DFT results

Task: estimate the r2SCAN result for Tm₂S₃ [Pnma, No. 62].
Answer: volume 21 Å³/atom
Experimentally, Tm2S3 (R-3c) has a volume of 24.11 Å³/atom (diffraction).

Q: What does r2SCAN+rVV10 give for TiGeNbTe4 [P-1]?
A: The largest atomic moment is 0.35 μB, the magnetisation is 0.00 T, the size of the spin polarisation at Fermi level is 0.00 % and the lead of parallel spins over the best other order is -8 meV per magnetic atom.